{"formula": "BeMgSe2", "sg": "I-42d", "xc": "PET-OMAD-S (machine-learned potential)", "lowest Γ-point phonon frequency excluding acoustic modes (imaginary reported as negative) [cm-1]": 86.95, "Tr(κL)/3 at 300 K [W m⁻¹ K⁻¹]": 14.29, "lattice thermal conductivity perpendicular to the c axis at 300 K [W m⁻¹ K⁻¹]": 15.04, "c-axis κ_lat at 300 K [W m⁻¹ K⁻¹]": 12.78, "mean κ_lat of the monoisotopic crystal at T = 300 K [W m⁻¹ K⁻¹]": 15.50}
{"formula": "RbSrAs", "sg": "P4/nmm", "xc": "HSE06 hybrid DFT", "computed Eg^dir [eV]": 1.627}
{"formula": "RbScO₂", "sg": "P4/nmm", "case": "external pressure of 3 GPa", "xc": "DFT (PBEsol)", "atomic volume [Å3/atom]": 17, "experiment": "RbScO2 (P63/mmc) at ambient pressure: volume 14.63 Å³/atom (diffraction)"}
{"formula": "KAgF₂", "sg": "P6₃/mmc", "xc": "DFT (PBEsol)", "remark": "without LO-TO splitting", "highest optical phonon frequency at Γ [cm-1]": 339}
{"formula": "Ta₅VCN₅", "sg": "P3m1", "xc": "HSE06 hybrid DFT", "enthalpy of formation [eV/atom]": -1.1}
{"formula": "SnGe₂Si₅", "sg": "P3m1", "xc": "DFT (PBEsol)", "atomic volume [Å3/atom]": 22}
{"formula": "WAlSe₄", "sg": "Cmmm", "xc": "r2SCAN+SOC", "computed band-gap energy [eV]": 0.0}
{"formula": "Ga₃AlAsSb₃", "sg": "P3m1", "case": "uniaxial strain ε = -2% along [11-20]", "xc": "r2SCAN meta-GGA", "lowest Γ-point phonon frequency excluding acoustic modes (imaginary reported as negative) [cm-1]": 39.71}